Crystal, Symmetry, Functional, Average volume per atom [A^3/atom], experiment
KAsO2, Pbcm, r2SCAN meta-GGA, 18, volume 18.03 Å³/atom (diffraction)
Ag3O2, Immm, r2SCAN meta-GGA, 14, -
CuLi3B3O7, P-1, r2SCAN meta-GGA, 10, -
PtPd6Rb7F21, R-3, r2SCAN meta-GGA, 16, -
Cs2C7N10, P1, r2SCAN+rVV10, 15, -
RhYTe, F-43m, r2SCAN meta-GGA, 23, -
ScBN2, R-3m, r2SCAN meta-GGA, 12, -
α-LiNH2, I-4, r2SCAN meta-GGA, 8, volume 8.13 Å³/atom (diffraction)
RuSrH3, Pm-3m, r2SCAN meta-GGA, 11, -
ThAc2GeSe3, Cc, r2SCAN+rVV10, 28, -
CuLiBr2, R-3m, HSE06+D3, 24, -
LaKCs2F6, Fm-3m, GGA-PBE, 24, -
MnAgSbBr6, P312, r2SCAN+U+rVV10, 29, -
AlBe2Ni5, P4/mmm, r2SCAN meta-GGA, 10, -
SbI3, R-3, GGA-PBE, 49, volume 42.20 Å³/atom (diffraction)
LiBaSb, P63/mmc, r2SCANh, 32, "volume 31.22 Å³/atom (293 K, diffraction)"
LiMnOCl, C2/m, r2SCAN meta-GGA, 13, -
TlPb(NO2)3, P1, r2SCAN meta-GGA, 18, -
NbKF6, Fm-3m, GGA-PBE, 25, NbKF6 (P-4c2): volume 16.85 Å³/atom (diffraction)
L12 In3Th, -, r2SCAN meta-GGA, 26, volume 30.51 Å³/atom (diffraction)
BeF2, I-4, GGA-PBE, 20, BeF2 (P6222): volume 12.43 Å³/atom (diffraction)
Cu4La2Ba3O11, I4mm, r2SCAN meta-GGA, 14, -
VCu2NaSe4, Ama2, r2SCAN+rVV10, 23, -
AlPt4Sc, I4/mmm, r2SCAN meta-GGA, 15, -
FeCd3Se4, P-4m2, r2SCAN meta-GGA, 27, -
full-Heusler GaTaRu2, -, r2SCAN meta-GGA, 15, -
Mo2BaP2, I4/mmm, r2SCAN meta-GGA, 21, -
Sn3Pd2NiDy3, P-62m, GGA-PBE, 21, -
NbTaZr2, Cmmm, r2SCAN meta-GGA, 20, -
PbAgSm, P63mc, GGA-PBE, 26, -
CaLiN, F-43m, r2SCAN meta-GGA, 14, -
RuMnBr6, C2, r2SCAN+U+rVV10, 28, -